HSE12s predicts that CaH4SeO6 (C2/c) has a calculated maximum bandgap in the neighbourhood of the Fermi energy of 6.863 eV and a calculated occupied-unoccupied gap of 6.863 eV.
HSE06 gives Nb4B7C (P-6m2) a volume per atom of 9.5 Å³ per atom.
PBEsol gives SnHgPb2TeSe3 (Pm) a DOS within ~0.4 eV of EF of 0.220 states/eV per atom.
HSEsol predicts that As replacing Se (next to 1 Mo and 2 Ti) in a sheet of MoTiSe4 (x_As = 4.17%) has a DOS within ~0.4 eV of EF of 0.186 states/eV per atom.
r2SCAN gives Pb replacing Sc in thortveitite-type scandium pyrogermanate (x_Pb = 12.5%) a M_tot per cell of 1 Bohr magnetons and a largest on-site spin moment of 0.196 Bohr magnetons.
PBEsol gives a (001)-oriented film of Bi2Pd4Sr (~11 Å thick, indexed on the ordered crystal's axes, outermost Bi replaced by Sn) a calculated E_gap of 0.00 eV.
HISS gives Ta2FeS6 (C2/m) a magnetic moment of 0.22 μB/atom.
MACE-MPA-0 (machine-learned potential) gives BiSr8Sb3O2 (Amm2) an E_f of -1.59 eV atom⁻¹.
HSE06 predicts that Zn replacing Ta (site 1 of 2) in triclinic bismuth tantalate (sublattice concentration 1/4) has a calculated maximum bandgap in the neighbourhood of the Fermi energy of 1.915 eV, a calculated occupied-unoccupied gap of 0.953 eV, a M_tot per cell of 1 Bohr magnetons and a largest on-site spin moment of 0.178 Bohr magnetons. Experiment gives undoped BiTaO4 (P-1) a band gap of 3.06 eV (powder, UV-vis diffuse reflectance).
PBEsol predicts that a neutral Pd interstitial in NpPd3 (Pm-3m) (32-atom cell, Pd-rich) has a formation energy E_f of 1.29 eV.
r2SCAN gives GaHg2AgSeS3 (Cm) a volume per atom of 24.6 Å³ per atom.
MACE-MPA-0 (machine-learned potential) predicts that the (110) surface of RhTa2Zr2 (I4/mmm) (slab thickness = 9.4 Å) has a surface formation energy of 1.84 J/m2.
HSE06 gives the (100) surface of copper bismuth oxide (I4/mmm) (slab thickness = 3.9 Å) (remark: doubtful: it includes the strain energy of another functional's geometry) a surface formation energy of 0.57 J/m2.
HISS predicts that a neutral Ba interstitial in BaScAsO5 (C2/c) (32-atom cell) has a calculated maximum bandgap in the neighbourhood of the Fermi energy of 4.610 eV and a calculated occupied-unoccupied gap of 4.610 eV.
r2SCAN+SOC gives Au8Sn (I4/mmm) a DOS within ~0.4 eV of EF of 0.319 states/eV per atom.
r2SCAN predicts that Ba replacing K in Ir2K3O6 (R-3) (sublattice concentration 1/12) has a M_tot per cell of 1 Bohr magnetons and a largest on-site spin moment of 0.625 Bohr magnetons.